First-principles data

compound  space group  method  remark  result  experiment
PtAs2  Pa-3  r²SCAN+rVV10  -  energy of formation -0.60 eV per atom  formation enthalpy = -176 kJ/mol (give or take 0.051, at 298 K, from decomposition pressures by torsion effusion)
TaMnCo2Sb2  I-42d  DFT (PBE)  -  energy of formation -0.21 eV per atom  -
Na2CrCl4  P21/c  r²SCAN+rVV10  -  volume 21.9 Å³ per atom  volume = 22.69 Å³/atom (diffraction)
SiAs2O4  P42/m  r2SCAN meta-GGA  -  density 2.80 g/cm³; energy above competing phases 239 meV/atom; cohesive energy 4.77 eV/atom  -
AlOI  Pca21  r²SCAN+D4  -  net moment 0.00 μB per atom  -
Mg3Fe3O4(BO3)2  P2/m  r2SCAN meta-GGA  the magnetic order is undecided  largest atomic moment 3.82 μB; magnetisation 0.34 T; size of the spin polarisation at Fermi level 50 %; lead of parallel spins over the best other order -26 meV per magnetic atom  -
Ba3HfSnS7  P63  r²SCANh  -  calculated least direct gap 1.61 eV; calculated band gap with spin-orbit coupling 1.60 eV; density 4.35 g/cm³; energy above competing phases 5 meV/atom  -
FeB-type EuCu  -  r2SCAN meta-GGA  -  volume 24.8 Å³ per atom  -
Co5B2P  I4/mcm  DFT (PBE)  -  energy of formation -0.35 eV per atom  -
LiAlF4  C2221  r2SCAN meta-GGA  -  density 2.80 g/cm³; energy above competing phases 18 meV/atom; cohesive energy 5.08 eV/atom  -
Ba2La3Cu4O10  I4mm  r2SCAN meta-GGA  -  net moment 0.00 μB per atom  -
ScCu4Be  P-6m2  r2SCAN meta-GGA  -  net moment 0.00 μB per atom  -
CaHfCl6  P312  HSE06 hybrid DFT  -  calculated least direct gap 5.60 eV  -
S5O4  P1  rev-vdW-DF2  -  energy of formation -0.56 eV per atom  -
ThTe3  P21/m  vdW-DF-cx  -  calculated excess of a free layer's least direct gap over its band gap 0.16 eV; depth of a free layer's highest filled level below the vacuum's 5.60 eV; step in the vacuum level across a free layer 0.00 eV; calculated excess of a free layer's band gap over the crystal's 0.26 eV; net moment of a free layer 0 μB per nm²  -
Sc5Rh3S12  P-1  r2SCAN meta-GGA  -  volume 19.8 Å³ per atom  -
Cs3Au3SbAs  R3m  r²SCAN+rVV10  -  energy of formation -0.57 eV per atom  -
Eu2Zn2Sb2O  P-4m2  DFT (PBE)  -  net moment 2.00 μB per atom  -
Cr3WO8  Cmmm  r²SCAN+U  -  energy of formation -2.25 eV per atom  -
K2HgPdF6  Fm-3m  r2SCAN meta-GGA  -  calculated least direct gap 1.13 eV  -
InCrBr3  P21/c  r²SCAN+rVV10  -  energy of formation -0.89 eV per atom  -
FeOs2O6  C2/m  r²SCAN+U  -  volume 10.4 Å³ per atom  -
AuIn5Bi  I4mm  r2SCAN meta-GGA  -  volume 27.2 Å³ per atom  -
NaHfI5  C2/m  r2SCAN meta-GGA  -  volume 42.3 Å³ per atom  -